First-principles data

Crystal & Space group & System & observed & Method & Volume per atom [A^3/atom] \\
\hline
Pb2CaB6O12 & R-3 & - & - & mBEEF & 13 \\
tetragonal SrCaCoMoO$_{6}$ & P4/n, tetragonal & - & - & PBEsol & 12 \\
Hf4TeSe3 & Cc & Cc order with 50% unlike pairs & - & PBEsol & 20 \\
orthorhombic HfSiO$_{4}$ & Cmmm, orthorhombic & - & HfSiO4 (I41/amd): volume = 10.73 Å³/atom (diffraction) & MACE-MPA-0 (machine-learned potential) & 10 \\
cubic Mo$_{3}$Sb & Pm$\bar{3}$n, cubic & +1% biaxial strain in the (001) plane & - & r²SCAN & 17 \\
Ta3Pd & Cmmm & at 4 GPa & - & r²SCAN & 17 \\
hexagonal SrAg$_{4}$Zn & P$\bar{6}$m2, hexagonal & - & - & optB88-vdW & 22 \\
trigonal Ba$_{2}$PbTe$_{3}$ & P$\bar{3}$m1, trigonal & +1% biaxial strain in the (0001) plane & - & PET-MAD-S 1.6 (machine-learned potential) & 41 \\
KNbO3 & Pm-3m & at 16 GPa & KNbO3 (P4mm) at ambient pressure: volume = 12.98 Å³/atom (diffraction) & PBEsol & 12 \\
TiTa2Mo5 & I4/mmm & +1.6% uniaxial strain along [110] & - & EAM (force field) & 16 \\
tetragonal MoInOF$_{2}$ & P4/mmm, tetragonal & - & - & r²SCAN & 15 \\
cubic NaNiF$_{3}$ & Pm$\bar{3}$m, cubic & - & NaNiF3 (Pnma): volume = 11.42 Å³/atom (293 K, diffraction) & PBEsol & 12 \\
tetragonal Pd$_{2}$NiGa & P4/mmm, tetragonal & - & - & PBEsol & 13 \\
monoclinic SeTe & C2/m, monoclinic & +2% biaxial strain in the (001) plane & - & rev-vdW-DF2 & 30 \\
orthorhombic Ba$_{2}$CuO$_{3}$ & Immm, orthorhombic & +1.2% biaxial strain in the (001) plane & - & LDA & 16 \\
tetragonal CaInAlSe$_{4}$ & I$\bar{4}$, tetragonal & -1% biaxial strain in the (100) plane & - & r²SCAN & 29 \\